Computed values

Task: estimate the HSE06, of the electrons alone, at long wavelengths result for V4Ca7LiO12 (P3m1).
Answer: RI 2.000 and Δn 0.031

Q: What does r²SCAN give for MnFe2Ge (P21/m)?
A: The site magnetic moment (max.) is 3.31 μ_B, the volume magnetization μ_0M is 1.95 T, the spin polarization ratio at the Fermi energy (absolute value) is 24 % and the magnetic energy difference ΔE = E_other − E_FM (lowest-energy other order) is 42.1 meV per magnetic atom.
Experimentally, MnFe2Ge (alloy, P63/mmc) has a saturation moment per atom of 1.375 μB (saturation magnetization).